First-principles data

Task: estimate the PBE+U result for orthorhombic BiCrO3.
Answer: maximum atom-resolved spin moment 2.910 μ_B
In experiments on BiCrO3 (C2/c), the ordered moment is 2.55 μB (for Cr, by neutron diffraction).

Q: What does DFT-PBEsol give for Cu2SeSO8 (space group Amm2, #38)?
A: The maximum atom-resolved spin moment is 0.648 μ_B.

Task: estimate the PBE+U result for Mn2PdCu3O6 (space group C2, #5).
Answer: maximum atom-resolved spin moment 4.010 μ_B

Q: What does DFT (LDA) give for olivine LiFeAsO4 (space group Pnma)?
A: The maximum atom-resolved spin moment is 3.595 μ_B.